First-principles data

monoclinic V2Si4O13 in C2 by r²SCAN+U → shear modulus 24 GPa, Young's modulus 58 GPa
triclinic Lu8Ge3RuO20 in P1 by r²SCAN → shear modulus 55 GPa, Young's modulus 143 GPa
orthorhombic In2Pt3 in Pmma by r²SCAN → shear modulus 55 GPa, Young's modulus 147 GPa
Ca7Bi2S10 in P1 by r²SCAN → shear modulus 34 GPa, Young's modulus 83 GPa
tetragonal Ni2YP2 in I4/mmm by r²SCAN → shear modulus 92 GPa, Young's modulus 230 GPa
RbMg2BiTe in Pnma by r²SCAN+rVV10 → shear modulus 15 GPa, Young's modulus 37 GPa
rhombohedral Ta3TiO6 in R-3 by r²SCAN → shear modulus 84 GPa, Young's modulus 216 GPa
CaLa2O2 in I4/mmm by r²SCAN → shear modulus 19 GPa, Young's modulus 46 GPa
tetragonal HgMoTa2 in P4/nmm by GGA-PBEsol → shear modulus 37 GPa, Young's modulus 104 GPa
hexagonal AuTaTi2C2 in P63/mmc by r²SCAN → shear modulus 89 GPa, Young's modulus 233 GPa
cubic magnesium silicide (Mg2Si) in Fm-3m by r²SCAN → shear modulus 51 GPa, Young's modulus 119 GPa; vs observed: shear modulus 47.6 GPa (single crystal, isotropic average of measured single-crystal elastic constants), Young's modulus 120 GPa (antifluorite)
trigonal yttrium fluoride (YF3) in P-3c1 by r²SCAN → shear modulus 59 GPa, Young's modulus 154 GPa
monoclinic AlCuF4 in P21/c by r²SCAN → shear modulus 20 GPa, Young's modulus 48 GPa
orthorhombic IrAsS in Pmn21 by r²SCAN → shear modulus 106 GPa, Young's modulus 264 GPa
rhombohedral Zr8PtP4Se8 in R-3m by r²SCAN → shear modulus 36 GPa, Young's modulus 94 GPa
tetragonal VTaO4 in I41md by r²SCAN+U → shear modulus 105 GPa, Young's modulus 274 GPa